{"compound": "HfPtNiZn", "space_group": "I-4m2", "system": "(100) surface, 9.9 Å film", "method": "PBEsol", "density of electronic states g(E) within roughly 0.2 eV on either side of the Fermi level [states/eV per atom]": 0.650}
{"compound": "BaNi2Ga2", "space_group": "I4/mmm, no. 139", "system": "(100) surface plane, d_slab = 6.2 Å", "method": "r2SCAN+rVV10", "density of electronic states g(E) within roughly 0.2 eV on either side of the Fermi level [states/eV per atom]": 0.715}
{"compound": "TiAg2Al9", "space_group": "P4/mmm, no. 123", "system": "Mg_Ag defect, 1 in every 8 substituted", "method": "PBEsol", "density of electronic states g(E) within roughly 0.4 eV on either side of the Fermi level [states/eV per atom]": 0.408}
{"compound": "D022 VAl3", "space_group": "I4/mmm, no. 139", "system": "Zr_Al defect (site 2 of 2), Zr doping level: 16.7%", "method": "PBEsol+DMFT", "largest screened d-shell local moment in the paramagnetic phase [Bohr magnetons]": 0.389, "maximum short-time (τ = 0) d-shell moment [Bohr magnetons]": 1.951}
{"compound": "Sr5Ge2Sb", "space_group": "Fmmm, no. 69", "system": "V_Sb[0] defect, pure-element reservoirs, 32-atom supercell", "method": "r2SCAN", "defect formation enthalpy ΔH_f [eV]": 3.86}
{"compound": "HfZr7Au8In4", "space_group": "Amm2, no. 38", "method": "r2SCAN", "crystal density [g cm⁻³]": 11.68, "mean NN distance [Å]": 2.821, "length of lattice vector a [Å]": 7.070, "b [Å]": 10.73, "c [Å]": 10.69, "mean interatomic distance between hafnium and its 14 nearest neighbouring atoms [Å]": 3.204}
{"compound": "Ni2SiO4", "space_group": "Fd-3m, no. 227", "method": "TM", "largest local magnetic moment (spin contribution) [Bohr magnetons]": 0.000, "expt.": "Ni2SiO4 (Pnma): ordered moment = 2.03 μB (for Ni, 2 K, neutron powder diffraction)"}
{"compound": "CoC4N2H4Cl2", "system": "neutral N-on-C antisite in a sheet, 26-atom cell", "method": "HSE06", "remark": "doubtful", "ionization potential (IP) [eV]": 5.58}
{"compound": "KAgZrF6", "space_group": "P312, no. 149", "system": "Br_F defect, Br doping level: 8.33%", "method": "PBEsol", "calculated largest eigenvalue gap in the neighborhood of the Fermi level [eV]": 3.045, "calculated E_gap (HOMO-LUMO) [eV]": 3.045}
{"compound": "TiFeIrGa", "space_group": "F-43m, no. 216", "system": "(110) surface plane, d_slab = 10.5 Å", "method": "LDA", "electron work function [eV]": 4.65}
{"compound": "γ-MoC", "space_group": "P-6m2, no. 187", "system": "Pd_Mo defect, 1 in every 18 substituted", "method": "PBEsol", "density of electronic states g(E) within roughly 0.4 eV on either side of the Fermi level [states/eV per atom]": 0.288}
{"compound": "La4RhAg3", "space_group": "Pmm2, no. 25", "method": "LDA+U", "density of electronic states g(E) within roughly 0.4 eV on either side of the Fermi level [states/eV per atom]": 0.922}
{"compound": "Sr2AgAl", "space_group": "P21/m, no. 11", "method": "PBEsol", "lowest zone-center optical phonon frequency (negative if imaginary) [cm⁻¹]": 56.05}
{"compound": "V5Si", "space_group": "Cmmm, no. 65", "system": "(100) surface plane, d_slab = 6.1 Å", "method": "PBEsol", "surface energy σ [J/m²]": 2.74}
{"compound": "La2MnIr4As3", "space_group": "C222, no. 21", "system": "Pb_As defect (4-fold site), 1 in every 9 substituted", "method": "MS1", "remark": "not the ground state; doubtful: it includes the strain energy of another functional's geometry", "energy of substitution [eV]": 1.77}
{"compound": "Ba3Ti3PO8", "space_group": "Cm, no. 8", "system": "short dopant–dopant distance", "method": "HSE06", "calculated largest eigenvalue gap in the neighborhood of the Fermi level [eV]": 0.980, "calculated E_gap (HOMO-LUMO) [eV]": 0.980}
{"compound": "1T-TiS2", "method": "HSE06+D3(BJ)", "calculated largest eigenvalue gap in the neighborhood of the Fermi level [eV]": 0.576, "calculated E_gap (HOMO-LUMO) [eV]": 0.576, "expt.": "band gap = 0.2 eV (approximate, degenerate semiconductor)"}
{"compound": "BaSr2Fe2O6", "space_group": "I4/mmm", "system": "(101) surface, 7.6 Å film", "method": "HSE06", "remark": "not the ground state; doubtful: this k-mesh is coarse for a metal", "electron affinity [eV]": 2.52}
{"compound": "InClBr2", "space_group": "C2, no. 5", "system": "Cl_Br[0] defect (site 1 of 2), pure-element reservoirs, 32-atom supercell", "method": "rVV10", "defect formation enthalpy ΔH_f [eV]": -0.24}
{"compound": "PdPtSn2S8", "space_group": "P-1", "method": "LDA", "remark": "doubtful: it includes the strain energy of another functional's geometry", "formation energy [eV/atom]": -0.50}
{"compound": "K5PtAuO2", "space_group": "P4/mmm", "method": "PBEsol", "C13 [GPa]": 9.34, "C33 [GPa]": 76.73, "C44 [GPa]": 8.08, "ν (Hill average)": 0.276}
{"compound": "Zr6AuBi2", "space_group": "P31m, no. 157", "system": "Au_Zr[0] defect (11-fold site), 27-atom supercell", "method": "r2SCAN", "density of electronic states g(E) within roughly 0.4 eV on either side of the Fermi level [states/eV per atom]": 0.734}
{"compound": "ScPdAu4", "space_group": "C2/m, no. 12", "system": "(010) surface plane, d_slab = 8.6 Å", "method": "HSE06", "calculated band gap E_g [eV]": 0.00}
{"compound": "Hf2ZrTiS8", "space_group": "Pm, no. 6", "system": "atomically thin sheet, number of layers: 1", "method": "TASK", "electron affinity [eV]": 5.40}
{"compound": "Sb4Te2Se", "space_group": "C2/m, no. 12", "method": "r2SCAN+D3(BJ)", "length of lattice vector a [Å]": 7.332, "b [Å]": 4.233, "c [Å]": 27.99}
{"compound": "AuSnSb", "space_group": "P213", "system": "Se substituting for Sb, 1 in 8", "method": "PET-OMat-S (machine-learned potential)", "energy of substitution [eV]": -0.29}
{"compound": "ScFeCo2C", "space_group": "P4/mmm, no. 123", "method": "WC", "total magnetic moment per atom [Bohr magnetons per atom]": 0.19}
{"compound": "CePtAl4Ge2", "space_group": "R-3m, no. 166", "system": "Al_i[0] defect, pure-element reservoirs, 32-atom supercell", "method": "r2SCAN", "remark": "doubtful: the cell isn't fully relaxed", "defect formation enthalpy ΔH_f [eV]": 1.07}
{"compound": "Ga3NPSb", "space_group": "P3m1", "system": "(11-20) surface, 7.5 Å film", "method": "PBEsol", "ionization potential (IP) [eV]": 4.78}
{"compound": "TiPd7Cu4", "space_group": "P-3m1, no. 164", "system": "(10-10) surface plane, d_slab = 3.7 Å", "method": "PBEsol", "electron work function [eV]": 4.85}
{"compound": "Hf2ZrNi4Ge2Si2", "space_group": "Imm2, no. 44", "method": "PBEsol", "density of electronic states g(E) within roughly 0.4 eV on either side of the Fermi level [states/eV per atom]": 0.386, "G_VRH [GPa]": 109.5, "E_Hill [GPa]": 273.1, "frequency of the highest optical mode at Γ in the computed cell [cm⁻¹]": 411.5, "mixing enthalpy with respect to Immm Zr3Ni4Ge2Si2 and Immm Hf3Ni4Ge2Si2 [meV/atom]": 6.068, "ν (Hill average)": 0.248}
{"compound": "YSc2Cu", "space_group": "Cmcm, no. 63", "system": "(110) surface plane, d_slab = 12.7 Å", "method": "vdW-DF2", "density of electronic states g(E) within roughly 0.2 eV on either side of the Fermi level [states/eV per atom]": 1.338}